First-principles data

YZrB$_4$ (P6/mmm, No. 191), (1,1) superlattice by TM -> V/N 10.9 Å^3/atom
Na$_2$CdCl$_4$ (Cmmm, No. 65) by evGW0@r2SCAN -> calculated bandgap 6.94 eV
CrTaAs$_2$ (P$\bar{3}$m1, No. 164) by HSEsol -> V/N 16.9 Å^3/atom
CaHfPt$_2$Sn (I$\bar{4}$m2, No. 119) by rev-vdW-DF2 -> V/N 22.3 Å^3/atom
ZrMoZn$_4$ (F$\bar{4}$3m, No. 216), biaxial ε$_∥$ = +1%, (111) plane by DFT-r2SCAN -> wavenumber of the lowest-lying optical phonon at the Brillouin zone centre (negative if imaginary) 99.99 cm⁻¹
Cu$_2$MoBr$_6$ (R$\bar{3}$, No. 148), biaxial ε$_∥$ = +1.2%, (0001) plane by HSE06+D3(BJ) -> max. atomic spin moment m$_s$ 1.674 μ_B, ΔE vs. the undeformed cell 1.602 meV per atom, average in-plane stress (tensile positive) 0.843 GPa
Zr$_4$TiZn (P4/mmm, No. 123) by MACE-MPA-0 (machine-learned potential) (remark: doubtful: it relaxed to a cell whose proportions differ from the given one's by over 8%) -> formation energy per atom -0.06 eV atom⁻¹
Cu$_2$SiO$_3$ (Cmc2$_1$, No. 36), biaxial ε$_∥$ = -0.8%, (100) plane by HSE06+D3(BJ) -> V/N 12.5 Å^3/atom
Y$_2$NBi (P4/nmm, No. 129) by HSE12+SOC -> wavenumber of the lowest-lying optical phonon at the Brillouin zone centre (negative if imaginary) 52.08 cm⁻¹
hexagonal ZrO (P-62m) by SevenNet-0 (machine-learned potential) (remark: without LO-TO splitting) -> top zone-centre optical mode 521 cm⁻¹
Ta2NbCN2 (Pm), +1.5% shear strain between [100] and [010] by DFT-PBEsol -> electronic density of states near the Fermi level (within about 0.2 eV) 0.228 states/eV per atom, ΔE vs. the undeformed cell 1.220 meV per atom, shear stress τ 2.287 GPa
HfGaAs (P4/nmm) by DFT-r2SCAN -> electronic density of states near the Fermi level (within about 0.2 eV) 0.558 states/eV per atom, direction-averaged Drude plasma frequency 5.872 eV, ω$_p$ (basal plane) 6.052 eV, ħω_p,c 5.495 eV, ⟨ρλ⟩ (orientational average) 10.17 10⁻¹⁶ Ω m², ρ$_{0λ}$ within the basal plane 9.794 10⁻¹⁶ Ω m²
TiP-type ZrAs by DFT-PBEsol -> e-ph resistivity at 300 K (I ∥ ab) 27.60 μΩ cm, phonon-limited resistivity along the c axis at 300 K 40.40 μΩ cm, electron-phonon interaction constant lambda 0.214, mean free path of electrons at 300 K 9.719 nm; vs experimental value: resistivity = 393 μΩ cm (powder, 300 K, four-lead)
Y$_2$Ir$_3$Zn (R$\bar{3}$m, No. 166) by AM05 -> V/N 17.3 Å^3/atom
Zn$_2$SSe (P$\bar{4}$m2, No. 115), pressurized to 3 GPa by SCAN -> calculated E$_g$ (direct) 2.322 eV
Rb$_4$OBr$_2$ (I4/mmm, No. 139) by DFT-HSE06 -> calculated bandgap 1.73 eV
ScInAuAl (Pmmm, No. 47) by PET-MAD-S 1.6 (machine-learned potential) -> wavenumber of the lowest-lying optical phonon at the Brillouin zone centre (negative if imaginary) 50.70 cm⁻¹
HfTi$_2$C$_3$ (P$\bar{3}$m1, No. 164) by AM05 -> calculated bandgap 0.00 eV
Sr$_3$ZnO (Pm$\bar{3}$m, No. 221) by MACE-MPA-0 (machine-learned potential) -> Hill-averaged shear modulus G$_H$ 22.96 GPa, isotropic Young's modulus in the Voigt–Reuss–Hill (VRH) scheme 55.26 GPa, elastic stiffness c11 53.71 GPa, elastic stiffness c12 19.68 GPa, elastic stiffness c44 28.07 GPa, Hill-averaged Poisson ratio 0.203
Ca$_4$Sc$_4$Ga$_2$O$_{13}$ (I$\bar{4}$2m, No. 121) by DFT-r2SCAN -> formation energy per atom -3.08 eV atom⁻¹
GeS (P4/nmm, No. 129) by DFT (LDA) -> V/N 18.5 Å^3/atom; vs experimental value: GeS (Pnma): volume = 20.48 Å³/atom (diffraction)
YRh$_4$P$_3$ (P4/mmm, No. 123) by PBEsol+DMFT -> largest local d moment surviving at long times in the paramagnet 0.040 μ_B, largest instantaneous d-shell magnetic moment 1.201 μ_B, quasi-particle mass in units of the bare band mass 1.078
SrAlInSnO$_6$ (R3, No. 146) by r2SCAN50 -> V/N 11.7 Å^3/atom
MgHg$_2$S$_3$ (Cm, No. 8) by DFT-HSE06 -> V/N 24.8 Å^3/atom